formula & symmetry & functional & remark & result & experiment \\
\hline
rhombohedral Ni2Pd2Mn3 & R3m & MACE-MPA-0 (machine-learned potential) & not the ground state & shear modulus (Hill average) 74.65 GPa; Young's modulus (Hill average) 190.8 GPa; elastic constant C11 245.5 GPa; elastic constant C12 83.89 GPa; elastic constant C13 81.92 GPa; elastic constant C33 310.3 GPa & - \\
lonsdaleite (C) & P63/mmc & LDA & - & shear modulus (Hill average) 555.1 GPa; Young's modulus (Hill average) 1190 GPa; elastic constant C11 1261 GPa; elastic constant C12 106.0 GPa; elastic constant C13 14.28 GPa & C (diamond, Fd-3m): shear modulus = 535.7 GPa, Young's modulus = 1000 GPa (298 K) \\
Bi4PO4Br & C2/m & PBE+D3 & - & shear modulus (Hill average) 32.64 GPa; Young's modulus (Hill average) 80.69 GPa & - \\
monoclinic Sn2InCu3Ag2 & Pm & MACE-MPA-0 (machine-learned potential) & - & shear modulus (Hill average) 10.81 GPa; Young's modulus (Hill average) 30.59 GPa & - \\
tetragonal SrFCl & P4/nmm & LDA & - & shear modulus (Hill average) 30.71 GPa; Young's modulus (Hill average) 79.50 GPa; elastic constant C11 106.3 GPa; elastic constant C12 35.90 GPa; elastic constant C13 50.57 GPa & C11 = 93.8 GPa (ultrasonic and Brillouin scattering), C12 = 29.6 GPa (ultrasonic and Brillouin scattering) \\
monoclinic ordered Mg0.25Cd0.25Zn0.5S & Pm & PET-OMAD-S (machine-learned potential) & - & shear modulus (Hill average) 22.98 GPa; Young's modulus (Hill average) 61.65 GPa & - \\
cubic HgTe & - & LDA & - & shear modulus (Hill average) 14.99 GPa; Young's modulus (Hill average) 40.72 GPa; elastic constant C11 58.79 GPa; elastic constant C12 42.17 GPa; elastic constant C44 22.25 GPa; Poisson's ratio (Hill average) 0.358 & shear modulus = 14.6 GPa (290 K, Hill average from single-crystal stiffnesses), Young's modulus = 39.4 GPa (290 K, Hill average from single-crystal stiffnesses), C11 = 53.6 GPa (cubic), C12 = 36.6 GPa (cubic), C44 = 21.16 GPa (single crystal, 290 K, ultrasonic), Poisson's ratio = 0.344 (isotropic average of measured elastic constants) \\
rhombohedral Sc4YN5 & R-3m & MACE-MPA-0+D3(BJ) (machine-learned potential) & - & shear modulus (Hill average) 159.9 GPa; Young's modulus (Hill average) 374.8 GPa; elastic constant C11 395.8 GPa; elastic constant C12 83.40 GPa; elastic constant C13 82.96 GPa; elastic constant C33 424.9 GPa & - \\